Calculations on LiYSiO4 [I-4] with r²SCAN yield a G of 67 GPa and a Young's modulus of 171 GPa.
Calculations on Rb3FeF5 [P4/mmm] with r²SCAN+U yield a density of 4.02 g/cm3 and an energy relative to competing phases of 7 meV atom⁻¹.
With HSE06, we obtain for Sn2P2S6 [P2_1/c] a calculated min. direct gap of 2.41 eV.
Calculations on double perovskite Sr2NiMoO6 [I4/m] with r²SCAN yield a ΔEf of -2.53 eV per atom. When it is measured, the formation enthalpy is -2418 kJ/mol (powder, 298.15 K, drop solution calorimetry).